Calculated properties

Calculations on germanium with r2SCAN yield a polycrystalline longitudinal elastic wave velocity vl of 5.260 km s⁻¹, a polycrystalline transverse sound velocity of 3.236 km s⁻¹ and an elastic-constant Debye temperature TD of 374.7 K. As measured, it has a longitudinal speed of sound of 5.41 km/s, a transverse speed of sound of 3.1 km/s (293 K) and a Debye temperature of 373 K (compiled low-temperature limit).
With GFN1-xTB (tight binding), we obtain for Ge3Si8Sn (C2, No. 5) a polycrystalline longitudinal elastic wave velocity vl of 6.293 km s⁻¹, a polycrystalline transverse sound velocity of 3.422 km s⁻¹ and an elastic-constant Debye temperature TD of 398.4 K.
With PET-OMAD-S (machine-learned potential), we obtain for cadmium selenide (Fm-3m, No. 225) a polycrystalline longitudinal elastic wave velocity vl of 3.868 km s⁻¹, a polycrystalline transverse sound velocity of 2.064 km s⁻¹ and an elastic-constant Debye temperature TD of 243.8 K. When CdSe (P63mc) is measured, the longitudinal speed of sound is 3.68 km/s (polycrystal, 295 K, ultrasonic pulse-echo), the transverse speed of sound is 1.59 km/s and the Debye temperature is 181 K.
Calculations on ordered AlAs0.25P0.75 (P-43m, No. 215) with GFN1-xTB (tight binding) yield a polycrystalline longitudinal elastic wave velocity vl of 6.628 km s⁻¹, a polycrystalline transverse sound velocity of 3.659 km s⁻¹ and an elastic-constant Debye temperature TD of 437.0 K.